Formula  Symmetry  Method  Result  experiment
trigonal TlGaSiF6  P3m1, trigonal  r2SCAN  density of states effective mass for electrons 6.1 m₀; effective density of states in the conduction band at 300 K 3.7e+20 per cm³; energy distance from the lowest conduction band to the next 0.29 eV; effective mass of a hole (m*_h) 3.0 m₀; m*_DOS,h 8.4 m₀; valence-band effective DOS at 300 K 6.1e+20 per cm³  -
cubic CaScMgIn  F-43m, cubic  r2SCAN  density of states at the Fermi level 0.52 per eV per atom  -
tetragonal Mg2Ir5BeB2  P4/mbm, tetragonal  r2SCAN  avg. Bader charge (Mg) 1.66 e; avg. Bader charge (Ir) -1.03 e; avg. Bader charge (Be) 1.57 e; avg. Bader charge (B) 0.14 e  -
monoclinic K2CaP2O7  P2_1/c, monoclinic  r2SCAN  principal component of the electric field gradient at the calcium site 0.49 ×10²¹ V/m²; asymmetry parameter η of the Ca EFG tensor 0.97; magnitude of e²qQ/h at the Ca site 0.481 MHz; highest NQR transition frequency for Ca 0.093 MHz  -
hexagonal GdPdP  P6_3/mmc, hexagonal  r2SCAN  number of electrons in occupied 5d states per Gd atom 2.0; mean energy of the filled gadolinium 5d states measured from the Fermi level -3.29 eV; number of electrons in occupied 4f states per Gd atom 7.1; mean energy of the filled gadolinium 4f states measured from the Fermi level -5.68 eV; number of electrons in occupied 4d states per Pd atom 9.2; mean energy of the filled palladium 4d states measured from the Fermi level -3.93 eV  -
monoclinic Rb3La2NpS6  C2/m, monoclinic  r2SCAN+rVV10  m_e* along b 0.60 m₀; electron effective mass at 6° from the a axis 0.64 m₀; m_e* at 6° from the ab-plane normal 0.71 m₀  -
tetragonal Cr2Mn3Al  P4/mmm, tetragonal  r2SCAN  Cr–Mn nearest-neighbor distance 2.61 Å; Mn–Al nearest-neighbor distance 2.67 Å  -
monoclinic K3Ca2TaO6  C2/m, monoclinic  HSE06  calculated smallest direct band-gap energy E_g,dir 5.70 eV; calculated E_g^SOC 5.66 eV; calculated SOC-corrected minimum direct gap 5.69 eV  -
rhombohedral Na4ZnNp3N8  R-3m, rhombohedral  r2SCAN shifted to the HSE06 gap  long-wavelength refractive index 2.65; high-frequency dielectric constant 7.01; refractive index at a wavelength of 589 nm 2.92; optical birefringence (λ → ∞) 0.615; birefringence (λ = 589 nm) 0.814; energy at which direct absorption first reaches 1 per micrometre 2.39 eV  -
monoclinic Rb3MgNp3S8  C2/m, monoclinic  r2SCAN+rVV10  magnetisation μ_0M 0.27 T; Fermi-level spin polarization 100 %  -
α-KLuW2O8  -  r2SCAN shifted to the HSE06 gap  long-wavelength refractive index 2.08; high-frequency dielectric constant 4.32; refractive index at a wavelength of 589 nm 2.13; optical birefringence (λ → ∞) 0.051; birefringence (λ = 589 nm) 0.055; constringence 30  refractive index 2.03 (monoclinic I2/c, at 1000 nm, middle principal value)
hexagonal Sc5Pb3  P6_3/mcm, hexagonal  r2SCAN  volume 24 A^3/atom  volume 23.90 Å³/atom (diffraction)
rhombohedral CeHBr  R-3m, rhombohedral  r2SCAN+rVV10  number of electrons in occupied 5d states per Ce atom 1.9; mean energy of the filled cerium 5d states measured from the Fermi level -3.66 eV; number of electrons in occupied 4f states per Ce atom 1.2; mean energy of the filled cerium 4f states measured from the Fermi level -0.86 eV; number of electrons in occupied 1s states per H atom 1.1; mean energy of the filled hydrogen 1s states measured from the Fermi level -5.08 eV  -
monoclinic HfZr2Fe  C2/m, monoclinic  r2SCAN  maximum spin moment within an atomic sphere 1.63 μ_B  -
hexagonal K2MnF6  -  HSE06  calculated smallest direct band-gap energy E_g,dir 5.73 eV  -
hexagonal Mg4Pt2GaGe  P-6m2, hexagonal  r2SCAN  modulus of rigidity 59.3 GPa; Young modulus 148 GPa; Poisson's ratio ν 0.25; theoretical density 7.41 g/cm^3; bulk modulus −V(∂P/∂V) 95.8 GPa; universal anisotropy factor A_U 0.28  -